Simulation summary

[DFT (LDA)] wurtzite gallium monophosphide (space group P63mc): theoretical density = 4.258 g/cm3, ⟨dNN⟩ = 2.334 angstrom, a-axis lattice constant = 3.802 angstrom, c = 6.272 angstrom, mean distance between the phosphorus site and the 4 closest atoms = 2.336 angstrom; vs experiment: GaP (P63mc): a = 3.842, c = 6.335 Å (nanostructure, synchrotron X-ray diffraction); GaP (zincblende, F-43m): density 4.14 g/cm³ (300 K)
[DFT (r2SCAN)] GeSc2Te4 (space group I-4m2): theoretical density = 5.472 g/cm3, ⟨dNN⟩ = 2.906 angstrom, a-axis lattice constant = 5.907 angstrom, c = 11.71 angstrom, mean distance between the scandium site and the 6 closest atoms = 2.935 angstrom
[DFT-PBE] HfAlB4 (space group Pmmm): theoretical density = 7.425 g/cm3, ⟨dNN⟩ = 1.983 angstrom, a-axis lattice constant = 3.093 angstrom, cell parameter along the b axis = 3.395 angstrom, c = 5.297 angstrom, mean distance between the hafnium site and the 12 closest atoms = 2.468 angstrom
[DFT-PBEsol] In4AlBPAs5 (space group Cm): theoretical density = 5.203 g/cm3, ⟨dNN⟩ = 2.401 angstrom, a-axis lattice constant = 17.97 angstrom, cell parameter along the b axis = 4.062 angstrom, c = 8.100 angstrom, cell angle beta (conventional cell) = 103.0 °
[DFT-PBE] CdZn3Se4 (space group R3m): theoretical density = 5.159 g/cm3, ⟨dNN⟩ = 2.504 angstrom, a-axis lattice constant = 4.132 angstrom, c = 40.78 angstrom, mean distance between the selenium site and the 4 closest atoms = 2.539 angstrom
[DFT-PBEsol] Hg2CdTe3 (space group P3m1): theoretical density = 7.194 g/cm3, ⟨dNN⟩ = 2.817 angstrom, a-axis lattice constant = 4.606 angstrom, c = 11.26 angstrom, mean distance between the cadmium site and the 4 closest atoms = 2.815 angstrom
[DFT-PBEsol] CoNiSbI (space group P3m1): theoretical density = 8.624 g/cm3, ⟨dNN⟩ = 2.562 angstrom, a-axis lattice constant = 3.916 angstrom, c = 5.310 angstrom, mean distance between the cobalt site and the 8 closest atoms = 2.609 angstrom
[DFT-PBEsol] ScAgSn2O6 (space group I-42m): theoretical density = 6.684 g/cm3, ⟨dNN⟩ = 2.115 angstrom, a-axis lattice constant = 5.460 angstrom, c = 8.103 angstrom, mean distance between the tin site and the 6 closest atoms = 2.050 angstrom
[DFT-PBE] ordered PbZr0.5Ti0.5O3 (space group P4/mmm): theoretical density = 7.945 g/cm3, ⟨dNN⟩ = 2.174 angstrom, a-axis lattice constant = 5.749 angstrom, c = 4.108 angstrom, mean distance between the lead site and the 12 closest atoms = 2.885 angstrom
[DFT (r2SCAN)] Y5Al3N8 (space group C2/m): theoretical density = 5.166 g/cm3, ⟨dNN⟩ = 2.100 angstrom, a-axis lattice constant = 11.18 angstrom, cell parameter along the b axis = 6.900 angstrom, c = 5.515 angstrom, cell angle beta (conventional cell) = 105.5 °
[DFT-PBE] HfGe3O8 (space group Immm): theoretical density = 6.844 g/cm3, ⟨dNN⟩ = 1.929 angstrom, a-axis lattice constant = 6.018 angstrom, cell parameter along the b axis = 6.429 angstrom, c = 6.577 angstrom, mean distance between the germanium site and the 6 closest atoms = 1.943 angstrom
[DFT-PBE] InGa2AlAs4 (space group Cm): theoretical density = 4.809 g/cm3, ⟨dNN⟩ = 2.503 angstrom, a-axis lattice constant = 13.72 angstrom, cell parameter along the b axis = 4.136 angstrom, c = 7.178 angstrom, cell angle beta (conventional cell) = 99.97 °
[DFT-PBE] ordered Ca0.5Ba0.5ZrO3 (space group Amm2): theoretical density = 5.158 g/cm3, ⟨dNN⟩ = 2.159 angstrom, a-axis lattice constant = 4.158 angstrom, cell parameter along the b axis = 8.250 angstrom, c = 8.556 angstrom, shortest interatomic distance involving Zr = 2.025 angstrom
[DFT-PBEsol] Ge3NbO8 (space group P-4m2): theoretical density = 5.989 g/cm3, ⟨dNN⟩ = 1.881 angstrom, a-axis lattice constant = 3.359 angstrom, c = 10.78 angstrom, mean distance between the germanium site and the 4 closest atoms = 1.888 angstrom
[DFT-PBEsol] ordered Ta0.25Nb0.75P (space group P3m1): theoretical density = 6.450 g/cm3, ⟨dNN⟩ = 2.400 angstrom, a-axis lattice constant = 3.351 angstrom, c = 15.45 angstrom, mean distance between the phosphorus site and the 4 closest atoms = 2.419 angstrom
[DFT-PBEsol] BaSrZrSnO6 (space group P42/mmc): theoretical density = 6.277 g/cm3, ⟨dNN⟩ = 2.227 angstrom, a-axis lattice constant = 5.820 angstrom, c = 8.292 angstrom
[DFT-PBE] Pb2BiNbO6 (space group P4/mmm): theoretical density = 8.642 g/cm3, ⟨dNN⟩ = 2.250 angstrom, a-axis lattice constant = 4.281 angstrom, c = 8.516 angstrom, mean distance between the lead site and the 12 closest atoms = 3.024 angstrom
[DFT (r2SCAN)] PbCdSe2 (space group R-3m): theoretical density = 7.595 g/cm3, ⟨dNN⟩ = 2.921 angstrom, a-axis lattice constant = 4.194 angstrom, c = 20.56 angstrom, mean distance between the cadmium site and the 6 closest atoms = 2.872 angstrom
[DFT-PBEsol] In3Ag5O4 (space group Cm): theoretical density = 7.093 g/cm3, ⟨dNN⟩ = 2.086 angstrom, a-axis lattice constant = 6.448 angstrom, cell parameter along the b axis = 6.664 angstrom, c = 10.40 angstrom, cell angle beta (conventional cell) = 96.61 °
[DFT-PBEsol] ZrWO5 (space group Pm): theoretical density = 6.150 g/cm3, ⟨dNN⟩ = 1.898 angstrom, a-axis lattice constant = 3.882 angstrom, cell parameter along the b axis = 3.794 angstrom, c = 6.571 angstrom, cell angle beta (conventional cell) = 97.84 °
[DFT-PBE] B2 RuTi: theoretical density = 8.452 g/cm3, ⟨dNN⟩ = 2.669 angstrom, a-axis lattice constant = 3.082 angstrom, mean distance between the titanium site and the 8 closest atoms = 2.669 angstrom; vs experiment: a = 3.06 Å
[DFT (LDA)] Fe2RhPd3Ni2 (space group Pmmm): theoretical density = 10.87 g/cm3, ⟨dNN⟩ = 2.568 angstrom, a-axis lattice constant = 3.572 angstrom, cell parameter along the b axis = 3.750 angstrom, c = 7.428 angstrom, mean distance between the rhodium site and the 12 closest atoms = 2.592 angstrom
[DFT-PBE] BaZrSi3O9 (space group P-6c2): theoretical density = 3.676 g/cm3, ⟨dNN⟩ = 1.752 angstrom, a-axis lattice constant = 6.852 angstrom, c = 10.15 angstrom, mean distance between the zirconium site and the 6 closest atoms = 2.102 angstrom; vs experiment: density 3.85 g/cm³ (benitoite structure, X-ray density, X-ray powder diffraction), a = 6.755, c = 9.98 Å (bazirite, synthetic)
[DFT-PBEsol] YCd (space group Pm-3m): theoretical density = 6.648 g/cm3, ⟨dNN⟩ = 3.196 angstrom, a-axis lattice constant = 3.691 angstrom, mean distance between the yttrium site and the 8 closest atoms = 3.196 angstrom; vs experiment: a = 3.719 Å (diffraction)
[DFT-PBEsol] KBiTi2O6 (space group Amm2): theoretical density = 6.009 g/cm3, ⟨dNN⟩ = 1.997 angstrom, a-axis lattice constant = 7.771 angstrom, cell parameter along the b axis = 5.522 angstrom, c = 5.664 angstrom, mean distance between the titanium site and the 6 closest atoms = 1.983 angstrom; vs experiment: K0.5Bi0.5TiO3 (alloy, tetragonal, P4mm): density 5.77 g/cm³ (ceramic, 298 K, X-ray density, powder XRD Rietveld)
[PBE+D3(BJ)] CdSnO2 (space group P4mm): theoretical density = 6.410 g/cm3, ⟨dNN⟩ = 2.217 angstrom, a-axis lattice constant = 3.961 angstrom, mean distance between the cadmium site and the 4 closest atoms = 2.231 angstrom
[PBE+D3(BJ)] ordered In0.5Ga0.5S (space group P-6m2): theoretical density = 4.364 g/cm3, ⟨dNN⟩ = 2.441 angstrom, a-axis lattice constant = 3.729 angstrom, c = 15.71 angstrom, mean distance between the sulfur site and the 3 closest atoms = 2.441 angstrom
[DFT (LDA)] ditantalum pentoxide (space group Pmmn): theoretical density = 7.770 g/cm3, ⟨dNN⟩ = 1.917 angstrom, a-axis lattice constant = 3.810 angstrom, cell parameter along the b axis = 12.92 angstrom, c = 3.837 angstrom, shortest interatomic distance involving Ta = 1.889 angstrom; vs experiment: Ta2O5 (phase not stated): density 8.2 g/cm³ (printed as specific gravity)
[DFT-PBE] ordered CdSe0.5Te0.5 (space group P3m1): theoretical density = 5.416 g/cm3, ⟨dNN⟩ = 2.734 angstrom, a-axis lattice constant = 4.536 angstrom, c = 7.424 angstrom, shortest interatomic distance involving Cd = 2.686 angstrom
[DFT-PBEsol] Ti2Nb3WN6 (space group P3m1): theoretical density = 8.900 g/cm3, ⟨dNN⟩ = 2.134 angstrom, a-axis lattice constant = 3.006 angstrom, c = 15.32 angstrom, mean distance between the tungsten site and the 6 closest atoms = 2.160 angstrom
[DFT-PBEsol] ordered In0.5Ga0.5Sb (space group P1), Cm atomic arrangement with 58% mixed pairs: theoretical density = 5.630 g/cm3, ⟨dNN⟩ = 2.696 angstrom
[DFT-PBE] thallium gallium ditelluride (space group R-3m): theoretical density = 7.316 g/cm3, ⟨dNN⟩ = 3.013 angstrom, a-axis lattice constant = 4.204 angstrom, c = 23.55 angstrom, mean distance between the thallium site and the 6 closest atoms = 3.382 angstrom